lanthanum nickel oxide La₂NiO₄ (space group Cmce, No. 64); HISS; calculated widest gap near the Fermi level: 2.788 eV; calculated gap between filled and empty levels: 2.788 eV; largest spin moment on one atom: 1.745 μB; vs measured: optical gap = 4.0 eV (for charge-transfer excitations, at an unstated temperature), ordered moment = 1.7 μB (for Ni, roughly, by neutron diffraction)
La-Co-Ni compound LaCoNi (space group P6̄m2, No. 187), neutral interstitial nitrogen, 24-atom supercell; PBEsol; largest shift of a host atom: 0.217 Å
Ni-Au-Sn compound NiAu₄Sn₁₀ (space group R3̄m, No. 166); MACE-MPA-0 (machine-learned potential); energy of formation: -0.1 eV/atom
In₂SiO₅ (space group P1̄, No. 2), neutral silicon self-interstitial, 32-atom supercell; DD-r2SCANH; calculated widest gap near the Fermi level: 2.959 eV; calculated gap between filled and empty levels: 2.959 eV
Fe2GeO5 (space group Cmcm); PBEsol; density of states within about 0.4 eV of the Fermi level: 0.550 states/eV per atom; spin polarisation near the Fermi level: -34.74 %; shear modulus (Hill average): 64.72 GPa; Young's modulus (Hill average): 166.9 GPa; largest spin moment on one atom: 3.162 μB; Poisson's ratio (Hill average): 0.289
Ba5P4 (space group Cmce), Ge substituting for P (next to 1 P), 1 in 16; PBEsol (remark: doubtful); net spin moment of the cell: 0.302 μB; largest spin moment on one atom: 0.050 μB
In₅Ga₂PSb₆ (space group R3m, No. 160); r²SCAN; energy of formation: -0.2 eV/atom
L12 Ni₃Fe, rhodium atom occupying an iron lattice site, 1 in every 8 substituted; r2SCAN+rVV10; substitution energy: 0.9 eV
Co-Cu compound Co₄Cu, film, in (110) orientation,, slab thickness ca. 12 Å, Miller indices {210} referred to the underlying cubic lattice; r²SCAN; calculated band gap: 0.0 eV
Pd₂SeS₃ (space group Pc, No. 7), 2D sheet, 1 layer thick; PBEsol+DMFT; largest lasting moment of a d shell in the paramagnet: 0.000 μB; largest instantaneous moment of a d shell: 0.817 μB
La3SbO3 (space group P-1), Ge substituting for Sb, 1 in 4; r²SCAN (remark: doubtful); substitution energy: 1.6 eV
hafnium cobalt silicide HfCoSi (space group Pnma, No. 62); r2SCAN+SOC; density of states within about 0.4 eV of the Fermi level: 0.641 states/eV per atom
cesium silver bromide CsAg₃Br₆ (space group P1, No. 1), neutral silver self-interstitial, pure-element reservoirs, 30-atom supercell; MACE-MPA-0+D3(BJ) (machine-learned potential); defect formation energy: -0.6 eV
La-Sc compound La₄Sc (space group I4/mmm, No. 139), (110) surface, d_slab = 10.2 Å; r²SCAN; mean distance to the nearest neighbour: 3.374 Å; distance between the film's outermost nuclei: 8.060 Å; shortest distance between two atoms: 3.106 Å
CdSe (cadmium(II) selenide) (space group P4₂/mnm, No. 136), (001) surface, d_slab = 4.3 Å; N12; electron affinity: 3.3 eV; vs measured: CdSe (wurtzite, P63mc): electron affinity = 4.95 eV (300 K)
anticotunnite dilithium oxide, (001) surface, d_slab = 11.7 Å; HSE12s; ionization energy: 4.9 eV
Mg-Sc-Zn-In compound MgScZnIn (space group F4̄3m, No. 216), (110) surface, d_slab = 21.6 Å; PBEsol; surface energy: 1.0 J/m2
spinel GeCu₂O₄, chlorine atom occupying an oxygen lattice site, 1 in every 16 substituted; HSE06; calculated widest gap near the Fermi level: 1.239 eV; calculated gap between filled and empty levels: 0.000 eV
indium aluminum arsenide In₃Al₄As₇ (space group Cm, No. 8), neutral arsenic vacancy (site 5 of 7), 42-atom supercell; LDA (remark: doubtful: the moment doesn't fit the electron count, so bands are partly filled on this k-mesh); net spin moment of the cell: 0.501 μB; largest spin moment on one atom: 0.110 μB
cobalt tungsten silicide Co₂WSi₃ (space group P4̄m2, No. 115), neutral cobalt-on-silicon antisite (site 2 of 3), pure-element reservoirs, 24-atom supercell; PBEsol; defect formation energy: 2.8 eV
C14 TiZn₂ (space group P6₃/mmc, No. 194), (101̄0) surface, d_slab = 4.3 Å; HSE06; net moment: 0.6 μB/atom
HfTe5 (space group Cm); rVV10; bulk modulus: 23 GPa
Pt, (111) film, about 9 Å thick; LDA; density of states within about 0.2 eV of the Fermi level: 1.899 states/eV per atom
Sn2Si4C3Ge3 (space group P1), neutral Si vacancy (site 4 of 4), 24-atom cell; HSE06; density of states within about 0.4 eV of the Fermi level: 0.138 states/eV per atom
NiV₂O₆ (nickel(II) metavanadate) (space group Amm2, No. 38); PBEsol+U (remark: doubtful); hole mass (harmonic mean over directions): 2.093 m_e
Mg-Ni compound MgNi₃ (space group P4̄m2, No. 115), neutral nickel vacancy (16-fold site), 24-atom host supercell, Mg-rich regime; SevenNet-l3i5 (machine-learned potential); defect formation energy: 0.7 eV
Ge₅Si (space group C2/m, No. 12), (100) surface, 11.9 Å layer with hydrogen surface passivation; r²SCAN; ionization energy: 4.4 eV
K₃F₂Br (space group Immm, No. 71), (100) surface, d_slab = 10.7 Å; WC; surface energy: 0.3 J/m2
Ag₂GeS₂Te (space group Imm2, No. 44), (100) surface, d_slab = 8.3 Å; HISS; calculated smallest direct gap: 2.283 eV
ScCoH3 (space group Cmcm), neutral Sc vacancy, 40-atom cell, from the pure elements; PBEsol; defect formation energy: 4.6 eV
TiNbSi (space group P-62m), (10-10) surface, 11.7 Å film; mBEEF; work function: 4.1 eV
lanthanum scandium titanium oxide La₂ScTiO₆ (space group P2₁/c, No. 14), (010) surface, d_slab = 11.3 Å; HSE06; ionization energy: 3.7 eV